* HfO8Ti2W in Pmm2, -0.75% equibiaxial strain in (001): PET-MAD-S 1.6 (machine-learned potential) (remark: doubtful: it relaxed to a cell whose proportions differ from the given one's by over 8%) volume per atom 17.0 Å³/atom
* HfN3Ti2 in I4/mmm: DFT-PBEsol cell parameter a 3.058 Å, cell parameter along the c axis 12.98 Å, mass per unit volume 8.648 g/cm^3, mean nearest-neighbour (NN) spacing 2.089 Å, distance from titanium to the closest atom in its first coordination shell 2.053 Å, first-shell Ti bond distance (max.) 2.259 Å
* CdMg2O4Zn in P4/mmm, -1.5% equibiaxial strain in (100): PW91 (remark: without LO-TO splitting) highest Γ-point phonon frequency 588 cm-1
* C5Si5SnTa in Cm: DFT-PBEsol formation energy per atom 0.17 eV atom⁻¹
* Ruddlesden-Popper Ba2ZrO4 in I4/mmm: DFT-PBEsol C33 203.2 GPa, C44 45.59 GPa
* BiSb3Se3Te3 in R3m: PBE+D3(BJ) volume per atom 29.2 Å³/atom
* CaFCl in P4/nmm, -0.75% biaxial strain in the (001) plane: r2SCAN+D3(BJ) volume per atom 16.8 Å³/atom [observed: unstrained CaFCl (P4/nmm): volume 17.23 Å³/atom (diffraction)]
* AlGaNSb in P3m1: PW91 density of states N(E) averaged over approximately EF ± 0.2 eV 0.337 states/eV per atom
* Zr2Ti2Te3Se5, sheet: PW91 (remark: doubtful: it includes the strain energy of another functional's geometry) formation energy per atom -1.09 eV atom⁻¹
* BaHf2O6Sr in I-42m: DFT-PBEsol formation energy per atom -3.47 eV atom⁻¹
* CoFe2Ni in Imm2: r2SCAN+rVV10 net spin moment 2.00 μB per atom
* AsClV in Amm2, -4.5% equibiaxial strain in (100): rVV10 (remark: doubtful) maximum local spin moment 0.223 μ_B